formula; symmetry; theory; remark; result; observed
KMnO2; C2/m, No. 12; r2SCAN+U; -; calculated E_g (direct) 2.60 eV; -
CuIn3Sb2Te2; P-4m2, No. 115; hybrid DFT (HSE06); -; "calculated E_g (direct) 0.56 eV; calculated band gap with SOC 0.31 eV"; -
ordered Ge0.5Si0.5O2; I-4, No. 82; DFT (r2SCAN); -; calculated E_g (direct) 5.62 eV; -
ordered ZnTe0.25Se0.75; Pmm2, No. 25; HSE06+D3; -; "calculated E_g (direct) 2.08 eV; calculated band gap with SOC 1.95 eV; density 5.54 g/cm3; signed distance to the hull of all other phases (positive above) 15 meV/atom"; -
Ba2PdO3; Immm, No. 71; hybrid DFT (HSE06); -; calculated E_g (direct) 2.15 eV; -
BN; P63/mmc, No. 194; HSE06+D3; -; "calculated E_g (direct) 5.51 eV; density 2.17 g/cm3; signed distance to the hull of all other phases (positive above) 41 meV/atom"; "density = 2.18 g/cm³ (hexagonal (h-BN)); BN (hexagonal (layered), P63/mmc): smallest direct gap = 6.42 eV (film, 300 K, photocurrent excitation spectroscopy)"
Mg3WO6; P21/c, No. 14; hybrid DFT (HSE06); -; "calculated E_g (direct) 4.70 eV; calculated band gap with SOC 4.62 eV"; -
Zn2TiON2; P63mc, No. 186; hybrid DFT (HSE06); -; calculated E_g (direct) 3.82 eV; -
Y11RuF36; P1; hybrid DFT (HSE06); -; calculated E_g (direct) 4.07 eV; -
CIPS (CuInP2S6); Cc, No. 9; hybrid DFT (HSE06); -; "calculated E_g (direct) 2.65 eV; calculated band gap with SOC 2.61 eV"; -
K3BiAs6Se12; P-3, No. 147; hybrid DFT (HSE06); -; "calculated E_g (direct) 2.15 eV; calculated band gap with SOC 1.88 eV"; -
Ba5In4Te4S7; Imm2, No. 44; hybrid DFT (HSE06); -; "calculated E_g (direct) 2.04 eV; calculated band gap with SOC 1.96 eV"; band gap = 2.13 eV (optical absorption edge)
MgAl2Se4; R-3m, No. 166; hybrid DFT (HSE06); -; calculated E_g (direct) 2.09 eV; -
In2GeSe; I-42d, No. 122; hybrid DFT (HSE06); -; "calculated E_g (direct) 0.49 eV; calculated band gap with SOC 0.39 eV"; -
In3AsP2; Cc, No. 9; hybrid DFT (HSE06); -; calculated E_g (direct) 1.07 eV; -
DyHI2; P63/mmc, No. 194; hybrid DFT (HSE06); 4f levels left out; "calculated E_g (direct) 3.96 eV; calculated band gap with SOC 3.49 eV"; -
CuInTeS; I212121; HSE06+D3; -; "calculated E_g (direct) 1.01 eV; calculated band gap with SOC 0.87 eV; density 5.71 g/cm3; signed distance to the hull of all other phases (positive above) 44 meV/atom"; -
InGa4Sb5; R3m; hybrid DFT (HSE06); -; "calculated E_g (direct) 0.44 eV; calculated band gap with SOC 0.18 eV"; -
B20 OsSi; -; hybrid DFT (HSE06); -; calculated E_g (direct) 1.19 eV; band gap = 0.34 eV (cubic)
olivine-type Ca2SiSe4; -; r2SCANh; -; "calculated E_g (direct) 3.50 eV; calculated band gap with SOC 3.48 eV; density 3.55 g/cm3; signed distance to the hull of all other phases (positive above) -1 meV/atom"; -
Y3TaO7; C2221; hybrid DFT (HSE06); -; calculated E_g (direct) 5.43 eV; -
Sb2Se2S; Pnma, No. 62; hybrid DFT (HSE06); -; calculated E_g (direct) 1.72 eV; Sb2Se2S (alloy, Pnma): band gap = 1.25 eV (nanostructure, optical absorption)
K2S2; P-62m; hybrid DFT (HSE06); -; calculated E_g (direct) 2.95 eV; -
ordered CdSiAs0.5P1.5; C2, No. 5; hybrid DFT (HSE06); -; calculated E_g (direct) 1.88 eV; -
ErSiO; R-3m, No. 166; hybrid DFT (HSE06); 4f levels left out; "calculated E_g (direct) 1.61 eV; calculated band gap with SOC 1.21 eV"; -
Ag2TeS3; Cc; hybrid DFT (HSE06); -; calculated E_g (direct) 1.95 eV; -
Ca4HfN4; P-1, No. 2; hybrid DFT (HSE06); -; "calculated E_g (direct) 2.27 eV; density 4.34 g/cm3; signed distance to the hull of all other phases (positive above) -13 meV/atom"; -
Rb2Sb4S7; P21/c, No. 14; hybrid DFT (HSE06); -; "calculated E_g (direct) 1.94 eV; calculated band gap with SOC 1.88 eV"; -
defect chalcopyrite CdGa2Te4; I-4, No. 82; HSE06+D3; -; "calculated E_g (direct) 2.14 eV; calculated band gap with SOC 1.53 eV; density 5.93 g/cm3; signed distance to the hull of all other phases (positive above) -15 meV/atom"; density = 5.77 g/cm³ (defect chalcopyrite)
Cu3VS4; I-42m, No. 121; r2SCAN+rVV10; -; calculated E_g (direct) 0.40 eV; -
LaBiO4; C2/c, No. 15; hybrid DFT (HSE06); -; "calculated E_g (direct) 2.73 eV; density 7.74 g/cm3; signed distance to the hull of all other phases (positive above) 36 meV/atom"; -
tetragonal BaWO4; -; hybrid DFT (HSE06); -; "calculated E_g (direct) 6.35 eV; calculated band gap with SOC 6.25 eV"; -